Calculated properties

## α-stannous selenide (space group Pnma, #62), isolated sheet, 1-layer slab
rev-vdW-DF2 results
electron affinity χ: 3.54 eV
measured: SnSe (orthorhombic (GeS-type, Pnma)): electron affinity 4.03 eV ((100) face, photoemission plus optical absorption)

## In2GaP3 (space group Imm2), (100) surface, 4.0 Å film
PW91 results
electron affinity χ: 3.53 eV

## rhombohedral ordered Cd$_{0.5}$Hg$_{0.5}$Te (space group R3m, #160), (11$\bar{2}$0) slab, 9.2-Å-thick slab
WC results
electron affinity χ: 4.03 eV

## CuPt-ordered In$_{0.5}$Ga$_{0.5}$As (space group R3m, #160), (11$\bar{2}$0) slab, 10.6-Å-thick slab
PBEsol+D3 results
electron affinity χ: 4.25 eV

## triclinic Bi$_4$GeSnTe$_8$ (space group P$\bar{1}$, #2), isolated sheet, 1-layer slab
rVV10 results
electron affinity χ: 4.49 eV

## rock-salt PbTe (space group Fm-3m), (001) surface, 16.4 Å film
DFT-PBE results
electron affinity χ: 3.76 eV
measured: PbTe (cubic, Fm-3m): electron affinity 4.6 eV (298 K)

## cubic mercury(II) telluride (space group F$\bar{4}$3m, #216), (110) slab, 11.5-Å-thick slab
DFT (r2SCAN) results
electron affinity χ: 4.44 eV
measured: HgTe (F-43m): electron affinity 5.5 eV

## In2AlN3 (space group Imm2), (010) surface, 20.3 Å film
HSE06@PBE results
electron affinity χ: 4.35 eV

## ordered Mg$_{0.5}$Zn$_{0.5}$O, thin (110)-oriented layer, ≈8-Å-thick layer, film plane {100} in the underlying cubic frame, outermost Zn exchanged for Sn
HSE06@PBE results
electron affinity χ: 2.56 eV

## monoclinic Al$_3$As$_3$GaP (space group Cm, #8), (010) slab, 4.0-Å-thick slab
PBEsol+D3(BJ) results
electron affinity χ: 3.64 eV

## SbAs (space group R3m), (11-20) surface, 10.1 Å film
DFT (LDA) results
electron affinity χ: 4.64 eV

## monoclinic ordered Hf$_{0.5}$Ti$_{0.5}$O$_2$ (space group P2$_1$/c, #14), (001) slab, 5.2-Å-thick slab
DFT-PBE results
electron affinity χ: 3.77 eV

## GaAl2PAs2 (space group Imm2), (010) surface, 12.0 Å film
PBE+SOC results
electron affinity χ: 4.13 eV

## BCT-zinc monoxide, (100) slab, 11.1-Å-thick slab
DFT-PBEsol results
electron affinity χ: 4.77 eV
measured: ZnO (hexagonal, P63mc): electron affinity 4.57 eV

## rhombohedral As$_2$Ga$_5$P$_2$Sb (space group R3m, #160), (11$\bar{2}$0) slab, 8.1-Å-thick slab
PBE+D3 results
electron affinity χ: 3.95 eV

## tetragonal caesium lead bromide (space group I4/mcm, #140), (100) slab, 8.3-Å-thick slab
HSE06@PBE results
electron affinity χ: 3.26 eV

## LaLuO3 (space group P3m1), (11-20) surface, 3.8 Å film
DFT-PBE results
electron affinity χ: 1.65 eV

## zinc-blende InP (space group F-43m), (110) surface, 22.8 Å film
HSE06@PBE results
electron affinity χ: 3.97 eV
measured: electron affinity 4.4 eV ((110) face, derived from the photoelectric threshold)

## wurtzite Si$_{0.5}$Ge$_{0.5}$, (11$\bar{2}$0) slab, 7.9 Å slab, dangling bonds saturated with H
DFT-PBEsol results
electron affinity χ: 3.15 eV

## Cd2ZnSeTe2 (space group Imm2), (010) surface, 4.3 Å film
DFT-PBE results
electron affinity χ: 3.33 eV

## orthorhombic N$_5$Nb$_3$ (space group Cmcm, #63), (001) slab, 15.5-Å-thick slab
DFT-PBE results
electron affinity χ: 3.76 eV

## cubic sodium iodide (space group Fm$\bar{3}$m, #225), (110) slab, 4.5-Å-thick slab
DFT (r2SCAN) results
electron affinity χ: 1.90 eV
measured: NaI (Fm-3m): electron affinity 1.5 eV

## zinc-blende aluminium nitride, (110) slab, 10.8-Å-thick slab
RPBE results
electron affinity χ: 2.78 eV
measured: AlN (phase not stated): electron affinity 1.9 eV (clean surface, approximate)

## rhombohedral indium(II) telluride (space group R3m, #160), isolated sheet, 3-layer stack
PBEsol+D3(BJ) results
remark: doubtful
electron affinity χ: 4.20 eV

## CuPt-type In$_{0.5}$Al$_{0.5}$P, (11$\bar{2}$0) slab, 6.1-Å-thick slab
DFT-PBEsol results
electron affinity χ: 4.87 eV

## Ga2TeSe (space group R3m), sheet, 4 layers
DFT (LDA) results
remark: doubtful
electron affinity χ: 4.20 eV

## δ-GaSe (space group P63mc), sheet, 3 layers
r²SCAN+D3(BJ) results
electron affinity χ: 3.87 eV
measured: GaSe (phase not stated): electron affinity 3.35 eV

## chalcopyrite cadmium silicon diarsenide, (110) slab, 8.5-Å-thick slab
DFT (LDA) results
electron affinity χ: 4.38 eV
measured: CdSiAs2 (chalcopyrite, I-42d): electron affinity 3.85 eV

## rhombohedral PbSe$_2$Sn (space group R$\bar{3}$m, #166), (11$\bar{2}$0) slab, 4.3-Å-thick slab
hybrid DFT (HSE06) results
electron affinity χ: 3.20 eV

## BN (space group P-6m2), sheet, 2 layers
rev-vdW-DF2 results
remark: doubtful
electron affinity χ: 1.65 eV
measured: BN (cubic, F-43m): electron affinity -0.3 eV

## anosovite-type tritantalum pentanitride, (001) slab, 5.2-Å-thick slab
DFT (r2SCAN) results
electron affinity χ: 4.36 eV

## orthorhombic Ge$_2$N$_2$O (space group Cmc2$_1$, #36), (110) slab, 19.7-Å-thick slab
DFT (r2SCAN) results
electron affinity χ: 4.33 eV